First-principles data

AlB2-type CrB2 (P6/mmm) by r2SCAN+DMFT at 600 K with a fixed double counting => sensitivity of the electrical resistivity to a factor-of-ten decrease in the assumed scattering rate 44 %, paramagnetic-state power factor at 600 K from dynamical mean-field theory 0.0 μW/(cm K²), electronic thermal conductivity κe in the paramagnetic state at 600 K from DMFT 24.4 W/mK
Mg4TiN4 (P-1, No. 2) by DFT-r2SCAN => κph,a (300 K, r2SCAN BTE) 12.60 W/mK, BTE-calculated b-direction phonon thermal conductivity κph at 300 K in r2SCAN 12.89 W/mK, c-axis κ_lat at 300 K from first-principles Boltzmann transport (r²SCAN) 12.47 W/mK, Λ at κ_cum/κL = 0.5 (r2SCAN phonon BTE, 300 K) 48.4 nm, isotope-pure κph at T = 300 K, averaged over directions (BTE, r2SCAN) 13.24 W/mK, τ_4ph⁻¹/τ_tot⁻¹ for heat-carrying modes (r2SCAN-BTE, T = 300 K) 4.1 %
Sr2ZnGeSi2 (Pmm2), spin-orbit: if heavy by anisotropic Eliashberg theory in r2SCAN => anisotropic Migdal–Eliashberg critical temperature Tc (r²SCAN, SOC-corrected where applicable) 1.9 K
Hf2NbIn (Cmcm, No. 63) by DFT-r2SCAN => shear modulus μ 51 GPa, elastic modulus (E) 133 GPa
Ti8C2N3 (C2/m) by r2SCAN with the coupling to phonons => r2SCAN Sommerfeld coefficient 21.27 mJ/(mol K²)
ScZr5N6 (C2/m, No. 12) by DFT-r2SCAN => average volume per atom 12 Å³/atom
Na2Mg2O3 (P21/c), (011) surface by DFT-r2SCAN => surface energy 1.1 J/m2
Ba3Ga2N4 (Pnna, No. 52) by DFT-HSE06 => heat of formation -0.6 eV per atom
BaSc2(SO3)4 (P-1, No. 2) by r2SCANh => average volume per atom 15 Å³/atom
IrBi2 (P21/c, No. 14) by r2SCAN+rVV10 => incompressibility 108 GPa
LuCo3Be2 (P6/mmm, No. 191), (21-30) slab by DFT-PBEsol => surface energy 2.5 J/m2
HfPS (Immm, No. 71), (011) slab by DFT-r2SCAN => surface energy 0.8 J/m2
Ba3Pt4As4 (Immm) by DFT-r2SCAN => shear modulus μ 37 GPa, elastic modulus (E) 96 GPa
Cu2ZnSiTe2S2 (C2) by full matrix elements in PBEsol, on HSE06's bands => μe from full e–ph matrix elements 940 cm²/Vs
matlockite-type strontium fluorochloride (P4/nmm, No. 129) by DFT-r2SCAN => incompressibility 54 GPa [measured: bulk modulus 53.7 GPa]
PbZrO4 (I41/a, No. 88) by r2SCANh (remark: without LO-TO splitting) => highest optical phonon frequency at Γ 678 cm^-1
SrPtSn (Pnma, No. 62) by r2SCAN+rVV10 => calculated density 9.25 g/cm^3, decomposition energy ΔEd (compound minus competing phases) -43 meV atom⁻¹, cohesive energy (E_coh) 4.78 eV per atom, N(EF) 0.39 per eV per atom
Ag2Al2Te3Se (C2, No. 5) by r2SCAN+rVV10 => calculated density 5.30 g/cm^3, decomposition energy ΔEd (compound minus competing phases) 15 meV atom⁻¹, cohesive energy (E_coh) 3.47 eV per atom
Y4Ga2O (P21/m, No. 11) by Boltzmann equation in the hybrid HSE06 => HSE06 BTE fraction of phonon thermal conductivity arising from intermode tunneling at 300 K 5.70 %, average phonon broadening relative to mode frequency at 300 K from the BTE with the HSE06 hybrid functional 1.53 %
Hf4In5Al (P4/m, No. 83) by DFT-r2SCAN => charge-current spin polarization Pj (majority spin positive) 0.00 %, smallest principal plasma frequency 3.08 eV, maximum plasma frequency over all directions 3.97 eV, electron mean free path–resistivity product λρ_0 18.9 10⁻¹⁶ Ω m², ρλ along the best axis 17.7 10⁻¹⁶ Ω m², ρλ figure of merit along the least favorable axis 21.8 10⁻¹⁶ Ω m²
kyanite (Al2SiO5) by DFT-r2SCAN => highest principal lattice thermal conductivity (LTC) at 300 K from an r2SCAN phonon BTE calculation 26.72 W/mK
DyCuOSe (P4/nmm, No. 129) by r2SCAN+rVV10 => heat of formation -2.3 eV per atom
MgZn4Te5 (I-4, No. 82) by DFT-r2SCAN => average volume per atom 30 Å³/atom
La3Sn (Pm-3m, No. 221) by r2SCAN+rVV10 => average volume per atom 31 Å³/atom [measured: volume 33.65 Å³/atom (diffraction)]